Simulation summary

## YBiO2I2 (P4mm)
MACE-MPA-0+D3(BJ) (machine-learned potential) results
incompressibility: 37 GPa

## löllingite (iron diarsenide), at a pressure of 2 GPa
PBEsol results
incompressibility: 169 GPa

## InAl2P2Sb (P3m1)
PBEsol results
incompressibility: 62 GPa

## Rh2ZnAl (P4/mmm)
HSE06 results
incompressibility: 202 GPa

## MoPt3Zn2 (P4/mmm)
PBEsol results
incompressibility: 226 GPa

## Cs2CaCd2Te4 (C2/m)
MACE-MPA-0 (machine-learned potential) results
incompressibility: 15 GPa

## Ag2InAlO2Se2 (P1)
MACE-MPA-0 (machine-learned potential) results
incompressibility: 34 GPa

## La2ZnPtO6 (R-3)
PBEsol results
incompressibility: 169 GPa

## VPtAl2 (P4/mmm)
PET-OMAD-S (machine-learned potential) results
incompressibility: 167 GPa

## MgPt6Pd (Fm-3m)
SG4 results
incompressibility: 247 GPa

## LiNbO3-type magnesium titanate
HISS results
incompressibility: 192 GPa
measured: MgTiO3 (R-3): bulk modulus 161 GPa (single crystal, high-pressure single-crystal X-ray diffraction)

## LaIrCu (Imma)
MACE-MPA-0 (machine-learned potential) results
incompressibility: 113 GPa

## V10AgAu (C2/m)
PBEsol results
incompressibility: 196 GPa

## PdAgN2 (R-3m)
PBEsol results
incompressibility: 178 GPa

## Cu4InAu3Sn4 (I-42m)
SevenNet-0 (machine-learned potential) results
incompressibility: 78 GPa

## Ir2CuAl6 (P-3m1)
PBEsol results
incompressibility: 126 GPa

## W2InSi3 (P4mm)
PET-OMat-S (machine-learned potential) results
incompressibility: 156 GPa

## Sc2RuCo (P4/mmm)
r2SCAN results
incompressibility: 139 GPa

## Ag2SiS3 (Cmc21)
PBEsol results
incompressibility: 64 GPa

## Zn2Hg2Se3Te (P3m1)
SevenNet-l3i5 (machine-learned potential) results
incompressibility: 44 GPa

## SrMn2Cl6 (P-31m)
HSE06 results
incompressibility: 35 GPa

## SrMoO4 (strontium molybdate) (Cmcm)
r2SCAN results
incompressibility: 50 GPa
measured: SrMoO4 (I41/a): bulk modulus 73 GPa (from elastic constants compiled in Landolt-Börnstein)

## Mo3WIr2Ni2 (Fmm2)
MACE-MPA-0 (machine-learned potential) results
incompressibility: 283 GPa

## Ga2O3 (gallium(III) oxide) (Pnnm)
PBEsol results
incompressibility: 20 GPa
measured: Ga2O3 (C2/m): bulk modulus 182.6 GPa (single crystal, resonant ultrasound spectroscopy)